DFT results

compound	space group	case	method	remark	result	experiment
Y2Mo4O15	P21/c	-	r2SCAN+D3	D3 may have made this false	formation enthalpy -2.61 eV per atom	-
CaNb2O6	Pbcn, #60	on the r2SCAN structure	G0W0 from HSE06	-	calculated energy gap 6.21 eV	-
cubic CaF2	-	-	HSE06+D3	-	calculated Eg (direct) 9.80 eV	smallest direct gap = 11.7 eV (fluorite, single crystal, Γ15-Γ1 interband transition, above exciton peak, reflection spectra)
BLiO2	P21/c, #14	-	hybrid DFT (HSE06)	-	formation enthalpy -2.47 eV per atom	formation enthalpy = -1019.2 kJ/mol (298.15 K)
szomolnokite (FeSO4·H2O)	-	-	r2SCANh	-	G (polycrystalline average) 25.4 GPa; Young's modulus of a randomly oriented polycrystal 65.5 GPa; isotropic transverse contraction ratio 0.291; C11 128 GPa; C12 60.6 GPa; C13 35.2 GPa	-
ClOV	Pmmn, #59	-	vdW-DF-cx	-	lattice parameter along the a axis 3.179 Å; cell length b 3.852 Å; unit-cell parameter c 7.605 Å	a = 3.78, b = 3.3, c = 7.91 Å (orthorhombic layered oxyhalide (FeOCl type), on the paper's own axes)
CuAu-type IrNb	-	-	HSE06+D3	-	C33 563 GPa; C44 162 GPa; C66 55.2 GPa	-
Cu2MgS4Si	Pmn21, #31	-	optB86b-vdW	-	volume per atom 18.8 Å^3/atom	volume = 18.83 Å³/atom (293 K, diffraction)
monoclinic Cu6Sn5	-	-	DFT-PBE	-	formation enthalpy -0.01 eV per atom	formation enthalpy = -77.4 kJ/mol (η', 298 K)
wurtzite SZn	P63mc, #186	-	vdW-DF2	-	formation enthalpy -0.91 eV per atom	SZn (F-43m): formation enthalpy = -206.1 kJ/mol
NaCl-type IRb	-	-	AM05	-	G (polycrystalline average) 4.74 GPa; Young's modulus of a randomly oriented polycrystal 12.0 GPa; isotropic transverse contraction ratio 0.272; C11 20.4 GPa; C12 3.0 GPa; C13 3.0 GPa	shear modulus = 5.02 GPa (rock salt, 300 K, Hill average of measured single-crystal constants, ultrasonic pulse), Young's modulus = 13 GPa (polycrystal, 298 K), Poisson's ratio = 0.298 (rock salt, 300 K, Hill average of measured single-crystal constants, ultrasonic pulse), C11 = 25.83 GPa (NaCl structure, single crystal, 298 K, adiabatic, ultrasonic), C12 = 3.58 GPa (single crystal, 240 K)
3R-AgInO2	-	-	AM05	-	calculated Eg (direct) 1.07 eV	smallest direct gap = 3.0 eV (3-layer polytype, powder, diffuse reflectance)
NbSe3	P21/m, #11	-	RPBE	it relaxed far from the starting structure	formation enthalpy -0.60 eV per atom	-
BBe4	P4/nmm, #129	-	optB88-vdW	-	compression modulus 139 GPa	bulk modulus = 132 GPa (ceramic, contains BeO and BeB2 impurities, some porosity)
O2Os	P42/mnm, #136	-	revPBE+D3	-	m_spin(Os) 0.00 μB	-
Be2C	Fm-3m, #225	-	DFT (r2SCAN)	-	formation enthalpy -0.27 eV per atom	formation enthalpy = -117.2 kJ/mol (298 K)